According to MS1, Zr4CN2 (Imma) (remark: doubtful: it includes the strain energy of another functional's geometry) has an enthalpy of mixing ΔH_mix from the Cmmm end members Zr4N3 and Zr4C3 of -19.34 meV per atom.
At the hybrid DFT (HSE06) level, the neutral Se self-interstitial (Se_i) in LaSnSe (I4/mmm) (30-atom supercell, referenced to the pure elements) (remark: doubtful: it includes the strain energy of another functional's geometry) shows a defect formation enthalpy ΔHf of -0.65 eV.
According to PET-MAD-S 1.6 (machine-learned potential), a Hf2ZrTiN4(11-20) slab (R-3m) (thickness t = 7.9 Å) has a surface energy of 2.85 J m-2.
According to DFT-PBEsol, a beta-ZrSi(100) slab (Cmcm) (thickness t = 9.3 Å) has a work function φ of 3.99 eV.
According to optPBE-vdW, the (100) surface of TaNb3Mo (P-1) (10.3 Å film) has a DOS near EF (about ±0.2 eV) of 1.073 states/eV per atom.
At the hybrid DFT (HSE06) level, a MgPtIn(100) slab (I4mm) (thickness t = 12.1 Å) shows a DOS near EF (about ±0.2 eV) of 0.223 states/eV per atom.
At the hybrid DFT (HSE06) level, a Ti2MoCu(110) slab (P4/mmm) (thickness t = 6.7 Å) (remark: doubtful: it includes the strain energy of another functional's geometry) shows a surface energy of 2.23 J m-2.
At the DFT (r2SCAN) level, Se-site Te (Te_Se) (site 2 of 2) in Cd2Zn2SSe3 (Amm2) (substitution level 1/12) shows an energy of substitution of 0.65 eV.
In experiments on CdS (P63mc), the ionisation energy is 7.26 eV (photoemission). According to DFT (r2SCAN), a CdS(010) slab (Pmmn) (thickness t = 12.7 Å) has an ionization potential of 6.21 eV.
According to DFT-PBEsol, a neutral Cu-site vacancy (V_Cu) in AuCu2InS4 (I-42m) (32-atom simulation cell) (remark: doubtful: the average over energy may be far from the value at the Fermi level itself, and can even change the other way) has a DOS near EF (about ±0.4 eV) of 0.593 states/eV per atom.
According to PET-OMat-S (machine-learned potential), Zr substituting for Sr in SrRuO3 (I4/mcm) (1 in 8) has an energy of substitution of -0.89 eV.
At the DFT (r2SCAN) level, an YZn4Ga2(110) slab (Cmmm) (thickness t = 11.6 Å) shows a surface energy of 1.21 J m-2.